First-principles data

We ran DFT (LDA) on NbMo3S8 (P-6m2) (uniaxial strain ∥ [0001]: +1.5%, transverse dimensions constant) and found that its computed bandgap is 0.0 eV.

We ran r²SCANh on LiSb3O8 (P21/c) (at 3 GPa) and found that its computed bandgap is 2.7 eV.

When PbCaHfSnO6 (F-43m) is calculated with DFT-PBEsol, the computed bandgap is 3.3 eV.

We ran DFT-PBEsol on NaFeNb2O6 (P4/mmm) (at 2.5 GPa) and found that its computed bandgap is 0.0 eV.

We ran DFT-r2SCAN on YScN2 (P4/mmm) and found that its computed bandgap is 0.5 eV.

We ran DFT-PBEsol on Cd3MgZn2O6 (P31m) (+1% uniaxial strain along [11-20], other dimensions held) and found that its computed bandgap is 0.3 eV.

When InGaAl2N4 (I-4) is calculated with GW (G0W0@PBE), the computed bandgap is 3.3 eV.

We ran DFT-PBEsol on WMoO4 (P21/c) and found that its computed bandgap is 0.0 eV.

When CaYNH2 (P-6m2) (at the lattice parameters of CaScNH2) is calculated with rev-vdW-DF2, the computed bandgap is 0.0 eV.

We ran DFT-r2SCAN on Pb5SSe4 (Immm) and found that its computed bandgap is 0.7 eV.

When SnSi7C8 (P3m1) ([0001], [1-100] shear strain component = +1.5%) is calculated with HSE06@PBE, the computed bandgap is 1.7 eV.

We ran GW (G0W0@PBE) on KHF2 (I4/mcm) (+2.4% biaxial strain in the (110) plane) and found that its computed bandgap is 11.3 eV.

When InGaAsBi (R3m) (on the lattice of InGaAsSb) is calculated with DFT-HSE06, the computed bandgap is 0.0 eV.

When SnHg4SeTe4 (R3m) is calculated with DFT (LDA), the computed bandgap is 0.0 eV.

When CoFeTiO5 (Cm) is calculated with DFT-r2SCAN, the computed bandgap is 0.3 eV.

When Mn2HgPb (P4/mmm) is calculated with DFT-PBE (remark: not the ground state), the computed bandgap is 0.0 eV.

In experiments on Cu2O (Pn-3m), the band gap is 2.2 eV (0 K). When cuprite Cu2O is calculated with DFT (LDA), the computed bandgap is 0.7 eV.

We ran DFT-PBE on CdZnSi2O6 (R3) and found that its computed bandgap is 3.1 eV.

When Mg3Se2S (Cmc21) (ε_biax = +0.5% in the (010) plane) is calculated with HSE06@PBE, the computed bandgap is 3.8 eV.

When CdZnS2 (P3m1) (P3m1 order with 12% unlike pairs) is calculated with HSE06@PBE, the computed bandgap is 2.1 eV.

In experiments on unstrained Ag3Sn (Pmmn), the band gap is 0 eV (a metal, no gap). We ran DFT-PBEsol on Ag3Sn (Pm-3m) (at the lattice parameters of Pt3Sn) and found that its computed bandgap is 0.0 eV.

We ran HSEsol on Pt2NI (P-4m2) and found that its computed bandgap is 0.0 eV.

When Zr2PdPtGeSi (Pmm2) is calculated with DFT-PBEsol, the computed bandgap is 0.9 eV.

In the lab, unstrained Ti (P63/mmc) shows a band gap of 0 eV (a metal, no gap). We ran DFT (LDA) on alpha-Ti (P63/mmc) (+0.5% uniaxial strain along [1-100]) and found that its computed bandgap is 0.0 eV.